Calculated properties

When the Au3Zn (11-20) surface (P-6m2) (7.3 Å thick film) is calculated with PBEsol, the density of states within about 0.2 eV of the Fermi level is 0.334 states/eV per atom.
We ran HSE06 on Zr6AlO (R-3) (remark: doubtful: it includes the strain energy of another functional's geometry) and found that its energy of formation is -0.80 eV/atom.
When the (010) surface of RbSb (P21/c) (17.9 Å film) is calculated with PBEsol, the work function is 3.00 eV.
We ran PBEsol on the YNi2Cu (11-20) surface (R-3m) (6.1 Å thick film) and found that its surface energy is 1.80 J/m2.
We ran LDA+U on the Ta2VO6 (11-20) surface (P-31m) (5.2 Å thick film) (remark: doubtful: it includes the strain energy of another functional's geometry) and found that its surface energy is 1.83 J/m2.
We ran HSE06 on W substituting for Ti (13-fold site) in Ti6FeIn2 (P-62m) (1/18 substitution) and found that its substitution energy is 0.94 eV.
When TiTa2Ge6 (C222) is calculated with PET-MAD-S 1.6 (machine-learned potential), the energy of formation is -0.27 eV/atom.
When the (100) surface of UNCl (P4/nmm) (3.8 Å film) is calculated with PBEsol, the largest spin moment on one atom is 1.504 μB.
When the K2CdGeSe4 (001) surface (I-42m) (10.2 Å thick film) is calculated with HSE06, the electron affinity is 5.12 eV.
When YO2 (C2/m) is calculated with HSE06, the volume is 12.8 Å³/atom. Experimentally, YO2 (P21/c) has a volume of 17.16 Å³/atom (diffraction).
When an ultrathin sheet of Te2SeO7 (Pmn21) (number of layers: 1) is calculated with PBEsol+D3, the mean electron mass is 1.74 m_e.
We ran HSE12 on the (001) surface of SrPS4 (P-1) (14.9 Å film) (remark: doubtful: it includes the strain energy of another functional's geometry) and found that its surface energy is 0.22 J/m2.
We ran LDA (VWN) on SrCaMg4Pt2 (Pm) and found that its density of states within about 0.4 eV of the Fermi level is 0.524 states/eV per atom.
When a neutral Ga interstitial in chalcopyrite copper gallium telluride (relative to the pure elements, supercell of 32 atoms) is calculated with PBEsol, the defect formation energy is 1.60 eV.
We ran r2SCAN+rVV10 on La substituting for Ba in Ba3NiO4 (R-3c) (1/12 substitution) and found that its net spin moment of the cell is 7 μB and its largest spin moment on one atom is 1.390 μB.
When Bi2In2GaSbSe9 (Cm) is calculated with HSE06+D3, the mean distance from Sb to its 6 nearest neighbours is 2.893 Å and the mean distance from Ga to its 6 nearest neighbours is 2.727 Å.
When the YNbN2 (100) surface (Pnma) (8.4 Å thick film) is calculated with r2SCAN, the ionization energy is 3.92 eV.
We ran HSE06 on the (11-20) surface of Mg2Cd3S5 (R-3m) (5.6 Å film) and found that its ionization energy is 5.09 eV.
We ran HSE12s on Ga substituting for Sn (3-fold site) in tritin tetroxide (P21/c) (1/12 substitution) and found that its theoretical widest gap near the Fermi level is 1.081 eV, its theoretical gap between filled and empty levels is 1.081 eV and its net spin moment of the cell is 1 μB. In experiments on Sn3O4 (P21/c), the band gap is 2.61 eV (nanostructure, diffuse reflectance).
When Ga substituting for B (3-fold site) in Ru2B3 (P63/mmc) (x_Ga = 2.38%) is calculated with PBEsol, the density of states within about 0.4 eV of the Fermi level is 0.209 states/eV per atom.
We ran r2SCAN+SOC on the CaHgSn (10-10) surface (P63mc) (16.6 Å thick film) and found that its work function is 4.20 eV.
We ran r2SCAN on Y substituting for Zr in AgFeZr2F11 (C2/m) (1 in 4) and found that its lattice constant a is 9.189 Å, its lattice constant b is 6.912 Å, its lattice constant c is 7.729 Å, its mean distance from the doped site to its 7 nearest neighbours is 2.223 Å and its change in volume per atom is -1.456 %.
When TiMo2Ge6 (C222) is calculated with r2SCAN, the density of states within about 0.4 eV of the Fermi level is 0.372 states/eV per atom.
We ran HSE06 on NaLiCaBr4 (Cm) (remark: doubtful: it includes the strain energy of another functional's geometry) and found that its energy of mixing from Li2CaBr4 and Na2CaBr4 in the C2/m structure is 15.85 meV/atom.